| Compound | Space group | Case | Theory | Remark | Result | expt. |
|---|---|---|---|---|---|---|
| PtSSe | P3m1 | - | PBEsol | doubtful: the average over energy may be far from the value at the Fermi level itself, and can even change the other way | density of states within about 0.4 eV of the Fermi energy 0.201 states/eV per atom | - |
| Si2CGe | R3m | Sb substituting for Si (3-fold site), 12.5% Sb | TPSS | - | density of states within about 0.4 eV of the Fermi energy 0.206 states/eV per atom | - |
| ε-Fe$_{3}$N | - | - | SCAN | - | density of states within about 0.4 eV of the Fermi energy 0.652 states/eV per atom; spin polarization near E$_{F}$ -43.79 %; largest single-site spin moment (m$_{max}$) 2.401 Bohr magnetons | ordered moment 2.2 μB (powder, for Fe, 4.2 K, time-of-flight neutron diffraction) |
| TaNbN2 | Imm2 | B substituting for N (next to 4 Nb and 2 Ta), 12.5% B | PBE | doubtful | density of states within about 0.4 eV of the Fermi energy 0.353 states/eV per atom | - |
| WRuIr$_{2}$O$_{8}$ | Cmmm | v$_\text{Ir}^{0}$, 24-atom supercell | PBE | - | density of states within about 0.4 eV of the Fermi energy 0.388 states/eV per atom | - |
| Ru$_{2}$GaAl | P4/mmm | v$_\text{Al}^{0}$, 32-atom supercell | PBEsol | - | density of states within about 0.4 eV of the Fermi energy 0.880 states/eV per atom | - |
| AgB | P6$_{3}$/mmc | - | r2SCAN | - | density of states within about 0.4 eV of the Fermi energy 0.202 states/eV per atom | - |
| Pb$_{4}$Si$_{4}$C$_{5}$Ge$_{3}$ | Pm | - | r²SCAN+SOC | - | density of states within about 0.4 eV of the Fermi energy 0.189 states/eV per atom | - |
| NiAl | R$\bar{3}$m | Fe$_\text{Ni}$, +1.6% equibiaxial strain in (0001) ∥ cubic {111}, replacing 1 in every 16 | PBEsol | - | density of states within about 0.4 eV of the Fermi energy 0.535 states/eV per atom; spin polarization near E$_{F}$ -8.95 %; total spin moment m$_{s}$ of the cell 1.85 Bohr magnetons; largest single-site spin moment (m$_{max}$) 1.861 Bohr magnetons | - |
| GdScSi$_{2}$ | Amm2 | v$_\text{Si}^{0}$ (site 1 of 2), 28-atom supercell | r2SCAN | - | density of states within about 0.4 eV of the Fermi energy 0.541 states/eV per atom; spin polarization near E$_{F}$ -3.01 %; total spin moment m$_{s}$ of the cell 54.2 Bohr magnetons; largest single-site spin moment (m$_{max}$) 7.194 Bohr magnetons | - |
| AlCu | P63/mmc | Au substituting for Cu, 25% Au | PBEsol | - | density of states within about 0.4 eV of the Fermi energy 0.268 states/eV per atom | - |
| WTaS$_{4}$ | P$\bar{3}$m1 | v$_\text{Ta}^{0}$, 48-atom supercell | r2SCAN | - | density of states within about 0.4 eV of the Fermi energy 0.287 states/eV per atom | - |
| BaSrRu$_{2}$O$_{6}$ | Amm2 | v$_\text{O}^{0}$ (site 3 of 4), 30-atom supercell | LDA | - | density of states within about 0.4 eV of the Fermi energy 0.601 states/eV per atom | - |
| TaMoC$_{2}$ | P$\bar{6}$m2 | - | r2SCAN | - | density of states within about 0.4 eV of the Fermi energy 0.499 states/eV per atom | - |
| Hf4Tl3 | P6/mmm | - | PBEsol | - | density of states within about 0.4 eV of the Fermi energy 0.379 states/eV per atom | - |
| Zn3Al5 | P2/m | Mg substituting for Zn (next to 9 Al and 3 Zn), 16.7% Mg | AM05 | - | density of states within about 0.4 eV of the Fermi energy 0.344 states/eV per atom | - |
| HfNbO₄ | I4₁/amd, No. 141 | - | PBEsol | doubtful | density of states within about 0.4 eV of the Fermi energy 0.615 states/eV per atom | - |
| Zn$_{5}$Ga | P$\bar{6}$m2 | Al$_\text{Zn}$ (site 2 of 3), x_Al = 5% | PBEsol | - | density of states within about 0.4 eV of the Fermi energy 0.283 states/eV per atom | - |
| epsilon-Ti$_{2}$N | P4$_{2}$/mnm | O$_\text{i}^{0}$, 24-atom supercell | PBE+U | - | density of states within about 0.4 eV of the Fermi energy 0.443 states/eV per atom | - |
| WMoAl$_{10}$ | P312 | v$_\text{Al}^{0}$ (site 3 of 5), 36-atom supercell | SCAN | - | density of states within about 0.4 eV of the Fermi energy 0.262 states/eV per atom | - |
| Si7C | P-4m2 | O substituting for C, 1 in 4 | r2SCAN | - | density of states within about 0.4 eV of the Fermi energy 0.026 states/eV per atom | - |
| TiN | - | Bi$_\text{Ti}$, substituted fraction x = 1/16 | revPBE | - | density of states within about 0.4 eV of the Fermi energy 0.383 states/eV per atom | - |
| TaNbCN | P3m1 | - | PBE | - | density of states within about 0.4 eV of the Fermi energy 0.508 states/eV per atom | - |
| TaMo$_{2}$CrN$_{4}$ | P$\bar{6}$m2 | v$_\text{Cr}^{0}$, 32-atom supercell | AM05 | - | density of states within about 0.4 eV of the Fermi energy 0.391 states/eV per atom | - |